Simulation summary

In the lab, V2Te2O9 (Fdd2) shows a band gap of 2.0 eV (single crystal, absorption edge). Within HSE06 hybrid DFT, orthorhombic V2Te2O9 (space group Fdd2) is found to have a calculated band gap of 3.75 eV.
Within r2SCAN meta-GGA, orthorhombic Cu2ZnSnSe2S2 (space group Fmm2) is found to have a calculated band gap of 0.13 eV.
orthorhombic GaSbSe3 (space group Pnma) was studied in G0W0 with spin-orbit coupling, where its calculated band gap equals 1.52 eV.
NaAg3O2 (space group Ibam) was studied in evGW0, where its calculated band gap equals 2.09 eV.
rhombohedral YScAl2C2O2 (space group R-3m) was studied in r2SCAN meta-GGA, where its calculated band gap equals 0.90 eV.
monoclinic Cd2AuGaSe4 (space group Cm) was studied in HSE06 hybrid DFT, where its calculated band gap equals 0.38 eV.
Within HSE06 hybrid DFT, cubic ordered Mg0.75Hg0.25Se (space group P-43m) is found to have a calculated band gap of 2.33 eV.
Within HSE06 hybrid DFT, rhombohedral ordered Mg0.8Hg0.2S (space group R-3m) is found to have a calculated band gap of 1.79 eV.
tetragonal LaZrIr (space group P4/nmm) was studied in DFT (PBEsol), where its calculated band gap equals 0.00 eV.
Within r2SCAN+rVV10, cubic ordered Mg0.125Hg0.875Te (space group F-43m) is found to have a calculated band gap of 0.00 eV.
Within r2SCAN meta-GGA, triclinic K2Ta3Cl9 (space group P-1) (no spin) is found to have a calculated band gap of 1.49 eV.
orthorhombic Y2BeO4 (space group Pnma) was studied in HSE06 hybrid DFT, where its calculated band gap equals 5.77 eV.
Cu2B2Te3Se (space group C2) was studied in TASK, where its calculated band gap equals 1.62 eV.
cubic Sr2AuSb (space group Fm-3m) was studied in HSE06 hybrid DFT, where its calculated band gap equals 0.85 eV.
Within DD-r2SCANH with spin-orbit coupling, monoclinic yttrium oxytungstate is found to have a calculated band gap of 5.61 eV.
Within HSE06 hybrid DFT, rhombohedral Ba2Hf7O16 (space group R-3) is found to have a calculated band gap of 5.73 eV.
Experiment gives LaBi2O4Cl (P21/c) a band gap of 2.79 eV (powder, optical absorption edge). Within HSE06 hybrid DFT, LaBi2O4Cl (space group P4/mmm) is found to have a calculated band gap of 2.17 eV.
Mg2Ge2As3P (space group C2) (start: r²SCAN) was studied in GW (G0W0@r2SCAN), where its calculated band gap equals 2.06 eV.
As measured, Sr2YNbO6 (P21/c) has a band gap of 3.9 eV (powder, diffuse reflectance). Within r2SCAN meta-GGA, monoclinic double perovskite strontium yttrium niobate is found to have a calculated band gap of 3.84 eV.
As measured, Nb2O5 (phase not stated) has a band gap of 3.4 eV (approximate). Within HSE06 hybrid DFT, N-niobium pentoxide (space group C2/m) is found to have a calculated band gap of 3.19 eV.
tetragonal BaTi2Nb2O6 (space group I4/mmm) was studied in HSE06 hybrid DFT, where its calculated band gap equals 0.00 eV.
Within an optimally tuned hybrid with spin-orbit coupling, brownmillerite Sr2In2O5 (space group Ima2) is found to have a calculated band gap of 3.03 eV.
tetragonal CeCd(PO4)2 (space group I-4m2) was studied in HSE06 hybrid DFT, where its calculated band gap equals 3.14 eV.
In experiments on ZrO2 (P21/c), the band gap is 5.5 eV. Within PBE0, monoclinic ZrO2 (space group P21/c) is found to have a calculated band gap of 6.04 eV.
rhombohedral AgScS2 (space group R3m) was studied in r2SCANh, where its calculated band gap equals 2.18 eV.
Experimentally, NiNb2O6 (columbite-type orthorhombic, Pbcn) has a band gap of 2.2 eV. Within r2SCAN+U, NiNb2O6 (space group P42/mnm) is found to have a calculated band gap of 2.63 eV.
Within DD-r2SCANH with spin-orbit coupling, KZnP (space group P63/mmc) is found to have a calculated band gap of 2.02 eV.
Within r2SCAN+rVV10, NaSr3TaO6 (space group R-3c) is found to have a calculated band gap of 4.35 eV.
As measured, Sr2SiS4 (P21/m) has an optical gap of 4.35 eV (roughly, the onset of absorption, at an unstated temperature, by diffuse reflectance, on a powder). monoclinic Sr2SiS4 (space group P21/m) was studied in r2SCANh, where its calculated band gap equals 4.02 eV.
Within DD-RSH-CAM, MgAl2SiN4 (space group Pmn21) is found to have a calculated band gap of 6.58 eV.
Within HSE06 hybrid DFT, tetragonal CdBeTe2 (space group P-4m2) is found to have a calculated band gap of 2.35 eV.
AgAl3As2Te2 (space group P-4m2) was studied in HSEsol, where its calculated band gap equals 1.46 eV.